formula  symmetry  case  method  remark  result  measured
ordered Ga$_{0.6}$Al$_{0.4}$As  I-4m2  under uniaxial strain of -1.5% in the [100] direction  r²SCAN  -  directional harmonic mean hole mass ⟨1/m$_h$*⟩⁻¹ 0.193 mₑ; E$_{strain}$ 2.039 meV per atom; axial stress under uniaxial loading (tensile positive) -1.880 GPa  -
Ti$_3$HfO  Pm-3m  -  r2SCAN+rVV10  -  formation enthalpy -1.18 eV per atom  -
ordered Sb$_2$AsTe$_{0.5}$S$_{1.5}$  Cm  under uniaxial strain of -1.6% in the [010] direction  r2SCAN+D3(BJ)  -  volume 26.0 Å3/atom  -
C$_5$FeO$_5$  C2/c  external pressure of 1.5 GPa  PET-OMAD-S+D3(BJ) (machine-learned potential)  without LO-TO splitting  highest Γ-point phonon frequency 2108 cm⁻¹  C5FeO5 (C2/c) at ambient pressure: highest zone-centre phonon 2116 cm⁻¹ (120 K, Raman spectroscopy)
CaLi  Pm-3m  -  HSE  -  second-order elastic constant C$_{44}$ 10.75 GPa; isotropic Poisson ratio (VRH) 0.285; polycrystalline longitudinal sound velocity 4.754 km s⁻¹; shear sound speed (polycrystalline) 2.606 km s⁻¹; elastic-constant Debye temperature T$_D$ 271.2 K  -
TiAg2Al  P4/mmm  -  r²SCAN  -  magnetic moment per atom 0.31 μB/atom  -
ZrZnInAl  Pmmm  -  PET-OMat-S (machine-learned potential)  -  lowest zone-centre optic mode frequency (negative when imaginary) 113.4 cm⁻¹  -
lithium hexafluorotantalate (LiTaF$_6$)  P4$_2$/mcm  -  GGA-PBEsol  doubtful  c lattice constant 8.870 Å; average distance from the Li site to its 4 nearest neighbors 2.132 Å  -
Ba2SrCdTe4  P2/m, #10  -  PET-OMat-S (machine-learned potential)  -  lowest zone-centre optic mode frequency (negative when imaginary) -31.06 cm⁻¹  -
SrCF  C2/m  -4.5% biaxial strain in the (001) plane, other dimensions held  GGA-PBEsol  -  calculated E$_{gap}$ 3.20 eV  -
ordered Sn$_{0.25}$Ge$_{0.75}$O$_2$  C2/m  under uniaxial strain of +1% in the [100] direction  r²SCAN  -  calculated lowest direct band-gap energy E$_{dir}$ 2.010 eV  -
Fe$_5$Co$_6$Ga  Immm  -  MACE-MPA-0 (machine-learned potential)  -  volume 11.7 Å3/atom  -
PtAgB2F8  P-3m1  -  r²SCAN  -  D$_{calc}$ 4.640 g cm⁻³; mean nearest-neighbor separation 1.587 Å  -
CaPb3Ge2O8  C2  +1% uniaxial strain along [010], other dimensions held  r²SCAN  -  electron band mass 1.28 mₑ  -
SrAuAs  P-6m2  +2.4% biaxial strain in (0001), no Poisson relaxation  r²SCAN  -  electronic density of states near the Fermi level (within about 0.2 eV) 0.034 states/eV per atom; E$_{strain}$ 17.01 meV per atom; average in-plane stress (tensile positive) 4.377 GPa  -
MgTaPt6  P4/mmm  -  SevenNet-0 (machine-learned potential)  -  lowest zone-centre optic mode frequency (negative when imaginary) 51.56 cm⁻¹  -
In$_2$GaBSb$_4$  I-42m  -  PET-OMAD-S (machine-learned potential)  -  formation enthalpy 0.11 eV per atom  -
W$_5$Ta$_4$Co  P4/mmm  -  PET-OMat-S (machine-learned potential)  -  Hill shear modulus 70.02 GPa; Hill-averaged Young's modulus 191.5 GPa; second-order elastic constant C$_{11}$ 336.7 GPa; second-order elastic constant C$_{12}$ 209.8 GPa; second-order elastic constant C$_{13}$ 183.3 GPa; second-order elastic constant C$_{33}$ 341.9 GPa  -
CrCo2NiN  P4/mmm  -  SevenNet-l3i5 (machine-learned potential)  -  lowest zone-centre optic mode frequency (negative when imaginary) 44.84 cm⁻¹  -
TaFeNi$_2$  Amm2  -  GGA-PBEsol  -  magnetic moment per atom 0.21 μB/atom  -
PtSi$_2$O$_4$  P2$_1$/c  under uniaxial strain of -2% in the [100] direction  r2SCAN+rVV10  -  longest O bond length in the first coordination shell 2.196 Å; avg. transverse strain ε$_T$ 0.637 %  -
Lu$_3$Co$_2$Zn  P4/mmm  -  GGA-PBEsol  -  second-order elastic constant C$_{13}$ 61.05 GPa; second-order elastic constant C$_{33}$ 151.3 GPa; second-order elastic constant C$_{44}$ 51.00 GPa; maximum spin magnetic moment on a single atom 0.474 μB; isotropic Poisson ratio (VRH) 0.267; polycrystalline longitudinal sound velocity 3.857 km s⁻¹  -
Ga5Al3P8  Amm2  -3% uniaxial strain along [001]  HSE  -  volume 20.2 Å3/atom  -
Cr$_3$Ni$_2$  P4/mmm  -  LDA  doubtful: it relaxed to a cell whose proportions differ from the given one's by over 8%  formation enthalpy 0.23 eV per atom  -
LiCa$_2$AgP$_2$  P-6m2  -  SevenNet-0 (machine-learned potential)  without LO-TO splitting  highest Γ-point phonon frequency 424 cm⁻¹  -
InGa$_6$As$_5$P$_2$  Imm2  -  PET-MAD-S 1.6 (machine-learned potential)  without LO-TO splitting  highest Γ-point phonon frequency 354 cm⁻¹  -
MnFeCo$_3$Ni$_3$  P4mm  biaxial ε$_∥$ = +3.6%, (001) plane  WC  -  magnetic moment per atom 1.39 μB/atom  -
Zr$_3$NbAl$_2$C$_2$  P3m1  biaxial ε$_∥$ = +1%, (0001) plane  PET-OMat-S (machine-learned potential)  -  volume 16.9 Å3/atom  -
CuAg$_3$Au$_3$In$_3$  P3m1  -  PET-OMat-S (machine-learned potential)  -  Hill shear modulus 14.36 GPa; Hill-averaged Young's modulus 40.57 GPa; second-order elastic constant C$_{11}$ 99.42 GPa; second-order elastic constant C$_{12}$ 77.13 GPa; second-order elastic constant C$_{13}$ 53.64 GPa; second-order elastic constant C$_{33}$ 128.8 GPa  -
TaAu3  Fm-3m  -  HSE  -  electronic density of states near the Fermi level (within about 0.2 eV) 0.329 states/eV per atom; Fermi-surface average of v$_F$ 7.057 10⁵ m/s  -
Pb$_2$Cd$_2$SnSe$_5$  R3m  R3m-ordered, unlike-pair fraction 12%  GGA-PBEsol  doubtful: the gap is so narrow that the bands may be inverted  electron band mass 0.18 mₑ  -
Cd$_2$Sn$_2$SiO$_8$  C2/m  -  GGA-PBEsol  -  electron band mass 0.22 mₑ  -